{"formula": "CsCl-type TlBr", "sg": "Pm-3m", "xc": "PBE", "lattice constant a [Å]": 4.045, "density [g/cm³]": 7.132, "mean distance to the nearest neighbour [Å]": 3.503, "measured": "a = 3.97 Å (cubic), density 7.5 g/cm³ (cubic)"}
{"formula": "cubic scandium indium nitride (ScIn3N4)", "sg": "Pm-3m", "case": "(001)-plane biaxial strain: -4.5%, cell clamped out of plane", "xc": "PBE", "lowest optical phonon at the zone centre (negative if imaginary) [cm⁻¹]": 101.5}
{"formula": "monoclinic lithium gallium aluminum oxide (Li2GaAlO4)", "sg": "C2/m", "case": "(001)-plane biaxial strain: -1%", "xc": "PBE", "volume [Å³ per atom]": 8.6}
{"formula": "Nb3MoCrN5", "sg": "P3m1", "case": "at 9 GPa", "xc": "r2SCAN", "density of states within about 0.2 eV of the Fermi level [states/eV per atom]": 0.415}
{"formula": "cubic iron arsenide (FeAs)", "sg": "F-43m", "xc": "optB88-vdW", "remark": "without LO-TO splitting", "top optical phonon [cm⁻¹]": 321}
{"formula": "WSnSe4", "sg": "P-6m2", "case": "-2.4% biaxial strain in the (0001) plane", "xc": "LAK", "density of states within about 0.2 eV of the Fermi level [states/eV per atom]": 0.373}
{"formula": "Hf2TaNbC4", "sg": "Cmmm", "xc": "PET-MAD-S 1.6 (machine-learned potential)", "volume [Å³ per atom]": 11.7}
{"formula": "PbSO3", "sg": "P21/m", "xc": "PBEsol", "mean electron mass [electron masses]": 0.68}
{"formula": "tetragonal tungsten vanadium oxide (WVO4)", "sg": "I-4m2", "case": "starting from the I-4m2 structure", "xc": "LAK", "net moment [μB per atom]": 0.47}
{"formula": "tetragonal Fe-Pt-Ni compound FePt2Ni3", "sg": "P4/mmm", "case": "(001)-plane biaxial strain: -2%", "xc": "PBEsol", "net moment [μB per atom]": 0.84}
{"formula": "rhombohedral LaOF", "sg": "R-3m", "xc": "PET-OMat-S (machine-learned potential)", "remark": "without LO-TO splitting", "top optical phonon [cm⁻¹]": 452}
{"formula": "InScAl2O6", "sg": "Imm2", "xc": "mBJ", "remark": "doubtful", "hole mass (harmonic mean over directions) [m_e]": 1.868}
{"formula": "ZrTi5N6", "sg": "C2/m", "case": "-3% biaxial strain in the (001) plane, other dimensions held", "xc": "PBE", "mean distance to the nearest neighbour [Å]": 2.077, "shortest distance from N to its first shell of neighbours [Å]": 2.050, "longest distance from N to its first shell of neighbours [Å]": 2.210}
{"formula": "tetragonal Hf3BC2", "sg": "I4/mmm", "case": "pressure: 16 GPa", "xc": "PBE", "calculated band gap [eV]": 0.00}
{"formula": "wurtzite AlN", "sg": "P63mc", "case": "+3.6% biaxial strain in the (0001) plane", "xc": "r2SCAN", "remark": "without LO-TO splitting", "top optical phonon [cm⁻¹]": 716, "measured": "AlN (F-43m): highest zone-centre phonon 646 cm⁻¹ (film, infrared spectroscopic ellipsometry)"}
{"formula": "trigonal Hf2WSiO8", "sg": "P3m1", "xc": "PBE", "density of states within about 0.4 eV of the Fermi level [states/eV per atom]": 0.386}
{"formula": "TiWSi4", "sg": "Amm2", "xc": "PET-OMat-S (machine-learned potential)", "lowest optical phonon at the zone centre (negative if imaginary) [cm⁻¹]": 99.01}
{"formula": "rhombohedral potassium zinc phosphide (K4ZnP2)", "sg": "R-3m", "case": "(0001)-plane biaxial strain: +1%", "xc": "r2SCAN", "calculated band gap [eV]": 1.20}
{"formula": "trigonal Sn2Ge3Si3", "sg": "P3m1", "xc": "PBE", "bulk modulus [GPa]": 59}
{"formula": "hexagonal lithium chloride (LiCl)", "sg": "P63mc", "case": "uniaxial strain ε = -0.8% along [0001]", "xc": "PBE", "lowest optical phonon at the zone centre (negative if imaginary) [cm⁻¹]": 75.45, "mean electronic relative permittivity": 2.461, "measured": "unstrained LiCl (Fm-3m): electronic permittivity 2.7 (table mostly at 300 K)"}
{"formula": "orthorhombic SnGeO4", "sg": "Cmmm", "case": "uniaxial strain ε = +1% along [100]", "xc": "CHGNet 0.3.0 (machine-learned potential)", "energy relative to the unstrained cell [meV/atom]": 0.995, "uniaxial stress, positive in tension [GPa]": 2.811}
{"formula": "CdSiO3", "sg": "C2/m", "xc": "PBEsol", "mean distance from the Si site to its 6 nearest neighbours [Å]": 1.835}
{"formula": "trigonal AlB3N2As2", "sg": "P3m1", "case": "pressure: 1 GPa", "xc": "PBE", "density [g/cm³]": 4.289, "mean distance to the nearest neighbour [Å]": 1.794, "mean distance from the As site to its first shell of neighbours [Å]": 2.192}
{"formula": "Hg3Zn5Se8", "sg": "P3m1", "xc": "Stillinger-Weber (force field)", "volume [Å³ per atom]": 24.6}